Simulation summary

BaTmFe4O7 (P21) by r2SCAN+U -> electron occupation of the 2p subshell per oxygen atom 5.2, mean energy of the filled oxygen 2p states measured from the valence band edge -3.93 eV
BaMg2Sn2 (P4/nmm) by r²SCAN -> unscreened Drude plasma frequency ħω_p 3.04 eV, smallest principal value of unscreened ħω_p 0.63 eV, energy of the lowest-lying plasmon 11.17 eV, solar absorptance αs (opaque) 52 %, T_vis of a 10 nm film 20 %, spectral width of the indefinite-permittivity range 0.24 eV
Cu5AlSi2 (Pbam) by r²SCAN -> electron occupation of the 3d subshell per copper atom 9.7, normalized first moment of the occupied Cu 3d projected density of states about EF -3.97 eV, electron occupation of the 3p subshell per aluminum atom 2.5, normalized first moment of the occupied Al 3p projected density of states about EF -5.38 eV, electron occupation of the 3p subshell per silicon atom 3.3, normalized first moment of the occupied Si 3p projected density of states about EF -4.56 eV
CuPtCl5 (C2/c) by r2SCAN+U+rVV10 -> ΔEf -0.58 eV per atom
LaPtSn (P-62m) by r²SCAN -> average Bader charge of La 1.52 e, average Bader charge of Pt -1.52 e, average Bader charge of Sn 0.00 e
SrRhCuSb2 (P4/nmm) by r²SCAN -> DOS at the Fermi level 0.42 per eV per atom
Cs2Pd2USe4 (C2/m) by r2SCAN+rVV10 -> atomic volume 28.0 Å3/atom
Fe2RhAu (P4/mmm) by r²SCAN -> modulus of elasticity in shear 73.3 GPa, E-modulus 195 GPa, transverse contraction ratio 0.33, theoretical density 12.2 g/cc, B 188 GPa, universal anisotropy index (5G_V/GR + KV/KR − 6) 1.1
Cs2PbAt2Cl2 (I4/mmm) by r2SCAN+rVV10 -> atomic volume 43.9 Å3/atom
La6InSb (P4/mmm) by r²SCAN -> R(450 nm) 53 %, R(550 nm) 63 %, R(633 nm) 68 %, R(650 nm) 69 %
HfNbSn (I4/mmm) by r²SCAN -> Nb quadrupolar coupling magnitude 39.3 MHz, maximum niobium nuclear quadrupole resonance (NQR) frequency 6.45 MHz, zz component of the Sn electric-field-gradient tensor in its principal axis system -3.13 ×10²¹ V/m², (Vxx − Vyy)/Vzz at the Sn site 0.00
Y2CmN3 (P-3m1) by r²SCAN -> ε″ (interband, 0.5 eV) 6.8, ε″ (interband, 0.75 eV) 6.8, ε″ (interband, 1 eV) 5.7, ε″ (interband, 1.25 eV) 5.5, ε″ (interband, 1.5 eV) 6.4, ε″ (interband, 2 eV) 5.4
Ca3Al2P4 (C2/c) by r²SCAN -> mean Ca Bader volume 14.2 Å³, mean Al Bader volume 6.2 Å³, mean P Bader volume 36.4 Å³
Cu3SeCl2 (Cc) by r²SCAN -> DOS at the Fermi level 0.61 per eV per atom
Ba3EuBr8 (I4/mmm) by r2SCAN+rVV10 -> ΔEf -2.47 eV per atom
Cs2RbCd2Cl7 (I4/mmm) by r²SCAN -> r2SCAN Eg w/o SOC 3.20 eV
C36H34CoN2O6 (P-1) by r2SCAN+rVV10 -> electron m* at 22° relative to [110] 1.3 m₀, electron m* at 12° relative to [1−10] 3.2 m₀, me* (⊥ ab) 37 m₀
trigonal barium disilicide by r²SCAN -> Si–Si nearest-neighbor distance 2.44 Å, shortest Ba–Si bond length 3.31 Å
LiNpICl4 (C2/m) by r2SCAN+U -> ΔEf -1.87 eV per atom
SrCr3Ti4O12 (Im-3) by r2SCAN+U -> ΔEf -2.91 eV per atom
CsBa(CO3)2 (C2/c) by r²SCAN -> magnetic moment 0.10 μB/atom
Nb2RuPdSn2 (I-42d) by r2SCAN shifted to the HSE06 gap -> zero-frequency electronic refractive index 4.60, high-frequency dielectric constant 21.1, refractive index at a wavelength of 589 nm 6.52, long-wavelength Δn 0.005, Δn at 589 nm 0.026, lowest photon energy with direct absorption coefficient α_dir ≥ 1 μm⁻¹ 1.53 eV
Ir2Pt (I4/mmm) by r²SCAN -> average interband ε₂ between 800 and 2500 nm 86
Mn2Co2NiRhGa2 (P-4m2) by r²SCAN -> electron occupation of the 3d subshell per manganese atom 5.7, normalized first moment of the occupied Mn 3d projected density of states about EF -2.38 eV, electron occupation of the 3d subshell per cobalt atom 7.9, normalized first moment of the occupied Co 3d projected density of states about EF -1.76 eV, electron occupation of the 3d subshell per nickel atom 8.8, normalized first moment of the occupied Ni 3d projected density of states about EF -2.23 eV
Ca2CoSn8 (P4/mmm), 119Sn Mössbauer spectrum by r²SCAN -> ⟨δ⟩ relative to CaSnO3 or SnO2 2.44 mm/s
AgCuBrCl2 (P-1) by r2SCAN+rVV10 -> density of states effective mass for electrons 14 m₀, Nc at 300 K 1.3e+21 cm^-3, gap to the next-higher conduction band in the same spin channel 0.04 eV, effective mass (holes) 5.3 m₀, m*_DOS,h 9.4 m₀, 300 K effective density of valence-band states NV 7.2e+20 cm^-3
Pt2Te (Cmcm) by r2SCAN+rVV10 -> real permittivity ε′ at 633 nm -3.6, imaginary part of the dielectric constant at a wavelength of 633 nm 20
K2YIO6 (Fm-3m) by HSE06 -> calculated Eg 4.25 eV
ZrTiI6 (C2/m) by r2SCAN+U+rVV10 -> largest sphere-integrated spin magnetic moment 1.48 μ_B
NbAu8Al2 (C2/m) by r²SCAN -> L* (CIELAB colour) 83, a* coordinate in CIELAB color space -1, b* value 3, CIELAB chroma C* 3
B2 YZn (Pm-3m) by r²SCAN -> bulk modulus 66 GPa; vs observed: bulk modulus = 64.2 GPa (single crystal, from single-crystal elastic constants)
BiZnIn2O6 (R3) by r²SCAN -> mean Bi Bader volume 15.7 Å³, mean Zn Bader volume 9.7 Å³, mean In Bader volume 12.0 Å³, mean O Bader volume 13.2 Å³